When K2Ba3Bi3 [P63/mcm] is calculated with r²SCAN+rVV10, the heat of formation is -0.92 eV per atom.
When hexagonal digallium trisulfide is calculated with r2SCAN, the heat of formation is -0.81 eV per atom. Experiment gives Ga2S3 (Cc) a formation enthalpy of -516 kJ/mol (298 K, thermochemical tables).
When K2LiTi4Si8O24 [P-1] is calculated with r2SCAN, the heat of formation is -2.99 eV per atom.
When Ag5AuS12Sb4Sc2 [P-1] is calculated with r²SCAN+rVV10, the heat of formation is -0.58 eV per atom.
When Pd6Si [Cmcm] is calculated with r2SCAN, the heat of formation is -0.31 eV per atom.
We ran r²SCAN+rVV10 on ClGaS [P3m1] and found that its heat of formation is -1.09 eV per atom.
When AsBaSr [R-3m] is calculated with vdW-DF-cx, the heat of formation is -0.89 eV per atom.
We ran LDA on Be2SiTa3 [Cmcm] and found that its heat of formation is -0.47 eV per atom.
When MnAuS2 [P-6m2] is calculated with r2SCAN, the heat of formation is -0.52 eV per atom.
When In2Rh2Sn [P21/m] is calculated with r2SCAN, the heat of formation is -0.47 eV per atom.
We ran r2SCAN on PbSi17O36 [I-4] and found that its heat of formation is -2.87 eV per atom.
We ran r2SCAN on O4ScY [P21/m] and found that its heat of formation is -3.16 eV per atom.
When Hf6NiTe8 [R-3] is calculated with r2SCAN, the heat of formation is -0.77 eV per atom.
When Ir4B3 [Immm] is calculated with r2SCAN, the heat of formation is -0.02 eV per atom.
We ran r²SCAN+U on NiO28Ti13 [C2/m] and found that its heat of formation is -3.09 eV per atom.
We ran r2SCAN on HfPtSn [F-43m] and found that its heat of formation is -1.09 eV per atom.
When Hf2PdSeTa2 [P4/nmm] is calculated with rev-vdW-DF2, the heat of formation is -0.51 eV per atom.
When MnO4Pb [Pbcn] is calculated with r²SCAN+U, the heat of formation is -1.48 eV per atom.
When Al2CaLi2MgN4 [P1] is calculated with r2SCAN, the heat of formation is -1.12 eV per atom.
When InS2Zn [P-3m1] is calculated with r²SCAN+rVV10, the heat of formation is -0.75 eV per atom.
We ran r2SCAN on B8Co8InMg3 [P-1] and found that its heat of formation is -0.17 eV per atom.
We ran r2SCAN on BaF20Nb6Sr2 [P21/m] and found that its heat of formation is -3.30 eV per atom.
When FGa2InO4 [R3m] is calculated with r²SCAN+rVV10, the heat of formation is -1.97 eV per atom.
We ran r2SCAN on KNbS4Sc2 [P2/c] and found that its heat of formation is -1.71 eV per atom.